Computed values

orthorhombic BaCaDy2Se4S [Cmcm, #63]
functional: GGA-PBE
volume per atom: 28.2 Å^3/atom

CsNiBr3 [P63/mmc]
functional: GGA-PBE
volume per atom: 32.6 Å^3/atom
measured: volume = 29.66 Å³/atom (100 K, diffraction)

monoclinic TlTeF5 [Pm, #6]
functional: GGA-PBEsol
volume per atom: 19.9 Å^3/atom
measured: TlTeF5 (Pnma): volume = 17.93 Å³/atom (diffraction)

2H-WTe2 [P63/mmc]
functional: r2SCAN+rVV10
volume per atom: 25.7 Å^3/atom

rhombohedral Ba2SrV2O8 [R-3m, #166]
functional: r²SCAN
volume per atom: 15.4 Å^3/atom

rhombohedral Bi3AlTeCl4 [R-3m, #166]
functional: r2SCAN+rVV10
volume per atom: 33.3 Å^3/atom

Y6FeTe2 [P-62m]
functional: GGA-PBE
volume per atom: 26.9 Å^3/atom

Mn2PN3 [P1]
functional: r2SCAN+rVV10
volume per atom: 10.7 Å^3/atom